Simulation summary

PBEsol gives ordered Cd0.5Hg0.5Te (space group #115) a mean phonon thermal conductivity κ_ph at a temperature of 300 K of 1.900 W/(m K), a κ_L (⊥ c, 300 K) of 1.988 W/(m K) and a mean phonon thermal conductivity κ_ph at 300 K, excluding phonon-isotope scattering of 1.909 W/(m K).

SCAN predicts that Fr2Na6Te3Se (space group #42) has an average electron effective mass of 0.25 m_e.

PBEsol predicts that LiLaTe2 (space group #156) has a formation energy from the elements of -1.31 eV/atom.

PET-MAD-S 1.6+D3(BJ) (machine-learned potential) predicts that In6N5P (space group #157) has a formation energy from the elements of -0.14 eV/atom.

MS1 gives La2O2Se (space group #139) (+0.5% (001) biaxial strain) a total energy per atom referenced to zero strain of 0.471 meV per atom and a mean in-plane stress σ_∥ (positive = tensile) of 0.889 GPa.

r2SCAN gives B2NAs (space group P-4m2) (remark: without LO-TO splitting) an ω_max(Γ) of 863 cm^-1.

HSE06 gives ordered PdGe0.5Si0.5 (space group #26) a mean density of states in a window of roughly ±0.2 eV centred on E_F of 0.234 states/eV per atom.

Experimentally, BN (phase not stated) has a refractive index of 2.1 (long-wavelength electronic limit). HSE06+BSE gives w-BN (space group P63mc) a refractive index at 589 nm including excitonic effects of 2.082.

PBEsol gives Zn6SeTe5 (space group #156) a second-order elastic constant C13 of 28.68 GPa, a second-order elastic constant C33 of 103.2 GPa, a second-order elastic constant C44 of 19.89 GPa, a Voigt-Reuss-Hill Poisson ratio ν_VRH of 0.299, a longitudinal wave speed c_L in a polycrystal of 3.839 km/s and a transverse acoustic velocity v_T in polycrystalline form of 2.056 km/s.

LAK predicts that MgLa3O (space group Pm-3m) has a formation energy from the elements of -1.36 eV/atom.

r2SCAN predicts that K2RuClBr5 (space group #107) (remark: doubtful: it relaxed to a cell whose proportions differ from the given one's by over 8%) has a lowest ω_opt(Γ) (< 0 if imaginary) of -30.82 cm^-1.

r2SCAN predicts that Cs2HgGeS4 (space group #5) (with the lattice vectors of Cs2HgSnS4) has a lowest ω_opt(Γ) (< 0 if imaginary) of 36.82 cm^-1, an orientationally averaged electronic relative permittivity ε_r,∞ of 4.374 and a directionally averaged long-wavelength refractive index of 2.091.

SCAN predicts that HfTa2 (space group #187) (with the lattice vectors of HfZr2) has a mean density of states in a window of roughly ±0.2 eV centred on E_F of 1.193 states/eV per atom and a ⟨v_F⟩ of 3.378 10⁵ m/s.

WC gives Au2SnSTe2 (space group #156) a mean density of states in a window of roughly ±0.2 eV centred on E_F of 0.510 states/eV per atom.

Measurements on unstrained Ba3Lu4O9 (R3) find a band gap of 5.64 eV (powder, diffuse reflectance). M06-SX predicts that Ba3Lu4O9 (space group R32) (+1% biaxial strain in the (0001) plane) has a computed VBM–CBM gap of 4.68 eV.

r2SCAN predicts that YCuSnSe2S (space group #9) (-1.2% (100) biaxial strain) has a total energy per atom referenced to zero strain of 2.004 meV per atom and a mean in-plane stress σ_∥ (positive = tensile) of -1.140 GPa.

HLE17 gives Ca2BN2H (space group #166) (remark: doubtful) a directionally averaged hole effective mass (harmonic mean) of 7.680 m_e.

SOGGA11 predicts that Ti3NbIn2 (space group #123) (at 10 gigapascals) has a cell volume per atom of 17.9 A^3/atom.

r2SCAN gives Zn2SnSiN4 (space group I-4) (+2% biaxial strain in the (001) plane) a strain perpendicular to the (001) plane of -2.338 %.

r²SCAN+D3(BJ)-ATM gives Cs5CuSbAs (space group #160) a static ε_r of 14.4.

PBEsol gives Ca4AsSbO (space group I4mm) (-0.8% biaxial strain in the (100) plane) a computed VBM–CBM gap of 0.96 eV.

LDA predicts that ordered CdSe0.25Te0.75 (space group #65) has a formation energy from the elements of -0.29 eV/atom.

optB88-vdW predicts that In2AlBAs4 (space group #38) (at 2 gigapascals) has a computed VBM–CBM gap of 0.00 eV.

vdW-DF3-opt1 predicts that InGaSTe (space group #156) has a cell volume per atom of 27.8 A^3/atom.